Calculated properties

crystal & space group & case & measured & functional & remark & result \\
\hline
Ag2 Au1 Zn1 & No. 123 & in the unit cell of AuCu$_{2}$Zn & - & rMS-RPBEl & - & mean density of states in a window of roughly ±0.2 eV centred on E$_{F}$ 0.262 states/eV per atom; average Fermi velocity 10.32 10⁵ m/s \\
Cd2 S1 Te1 & No. 31 & - & - & DFT (LDA) & - & lowest ω$_{opt}$(Γ) (< 0 if imaginary) 25.49 1/cm \\
Hf1 Pd2 Sr1 & No. 123 & - & - & MACE-MPA-0 (machine-learned potential) & - & lowest ω$_{opt}$(Γ) (< 0 if imaginary) 67.37 1/cm \\
zinc-blende indium mononitride & - & (001)-plane biaxial strain: +1.6% & InN (F-43m): highest zone-centre phonon = 457 cm⁻¹ (film, Raman scattering) & GFN1-xTB (tight binding) & without LO-TO splitting & highest optical phonon frequency at Γ 418 1/cm \\
1T-vanadium(IV) selenide & - & ε_[0001] = -1%, uniaxial & - & r²SCAN+D3(BJ) & - & net magnetization 0.36 μB/atom \\
C1 Sn7 & No. 6 & - & - & DFT (LDA) & - & mean density of states in a window of roughly ±0.2 eV centred on E$_{F}$ 0.231 states/eV per atom \\
TiPtPd2 & P4/mmm & - & - & MACE-MPA-0 (machine-learned potential) & - & arithmetic mean of the Voigt and Reuss shear moduli 97.56 GPa; Hill-averaged Young's modulus 253.0 GPa; c$_{11}$ 315.7 GPa; c$_{12}$ 160.2 GPa; c$_{13}$ 154.8 GPa; c$_{33}$ 294.9 GPa \\
RhCu4Al3 & P3m1 & - & - & MACE-MPA-0 (machine-learned potential) & - & lowest ω$_{opt}$(Γ) (< 0 if imaginary) 45.22 1/cm \\
Al1 Ga1 Mg1 S2 Se1 Te1 & No. 1 & - & - & r²SCAN+SOC & - & cell volume per atom 25.6 A^3/atom \\
Bi1 S1 Zn2 & No. 166 & - & - & DFT-r2SCAN & without LO-TO splitting & highest optical phonon frequency at Γ 175 1/cm \\
caesium tellurate & No. 139 & - & - & DFT-PBEsol & - & hole conductivity effective mass (directional harmonic mean) 1.638 m_e; arithmetic mean of the Voigt and Reuss shear moduli 29.13 GPa; Hill-averaged Young's modulus 69.95 GPa; c$_{11}$ 148.0 GPa; c$_{12}$ 24.89 GPa \\
H2 Hf1 Te1 & No. 166 & - & - & r²SCAN+rVV10 & - & enthalpy of formation -0.62 eV atom⁻¹ \\
indium(II) telluride-II & - & under +3% shear between [001] and [110] & - & DFT-HSE06 & without LO-TO splitting & highest optical phonon frequency at Γ 81 1/cm \\
CsLiS & P-6m2 & - & - & DFT (LDA) & - & enthalpy of formation -1.27 eV atom⁻¹ \\
Cd2 Mn3 Ti6 Tl1 & No. 65 & - & - & DFT-HSE06 & - & mean density of states in a window of roughly ±0.4 eV centred on E$_{F}$ 0.500 states/eV per atom \\
Nb2Ge & P4/nmm & - & - & PET-MAD-S 1.6 (machine-learned potential) & doubtful: the cell is unstable against strain in DFT & c$_{11}$ 188.0 GPa; c$_{12}$ 197.0 GPa; c$_{13}$ 89.31 GPa; c$_{33}$ 371.1 GPa; c$_{44}$ 63.00 GPa \\
Ca1 Sb1 Sr1 & No. 139 & 4 GPa & - & vdW-DF-C09 & - & lowest ω$_{opt}$(Γ) (< 0 if imaginary) 64.39 1/cm \\
Ca1 Cu2 Sr3 & No. 123 & - & - & r²SCAN+D4 & - & mean density of states in a window of roughly ±0.2 eV centred on E$_{F}$ 0.933 states/eV per atom \\
dilithium oxide & No. 225 & ε_[001] = +1%, uniaxial & - & PET-MAD-S 1.6 (machine-learned potential) & - & average κ$_{L}$ at 300 K 25.67 W/mK; in-plane (⊥ c) lattice thermal conductivity at 300 K 25.05 W/mK; phonon thermal conductivity along the c-axis at 300 K 26.90 W/mK; directionally averaged lattice thermal conductivity at 300 K without isotope scattering 26.89 W/mK \\
Ba1 C4 Ca1 N4 S4 & No. 5 & - & - & DFT-r2SCAN & doubtful & hole conductivity effective mass (directional harmonic mean) 2.061 m_e \\
B2 Fe1 O4 & No. 15 & - & - & PBEsol+SOC & not the ground state & highest spin moment of any atom 3.601 μ_B; maximum absolute site-resolved orbital moment m$_{orb}$ 0.091 μ_B \\
Ag3 Mg4 Pt1 Sb4 & No. 215 & - & - & DFT-r2SCAN & - & enthalpy of formation -0.41 eV atom⁻¹ \\
Al3 Ga1 N6 Sc2 & No. 156 & - & - & PET-OMAD-S (machine-learned potential) & - & bulk modulus K 225 GPa \\
Au1 Cu2 In2 & No. 156 & in the unit cell of Ni$_{2}$AuIn$_{2}$ & - & DFT-PBEsol & - & phonon-induced electrical resistivity parallel to the basal plane at 300 K 5.566 micro-ohm cm; phonon-induced electrical resistivity in the c direction at 300 K 9.029 micro-ohm cm; electron-phonon coupling constant λ 0.265; electronic MFP λ$_{e}$ (T = 300 K) 18.49 nm \\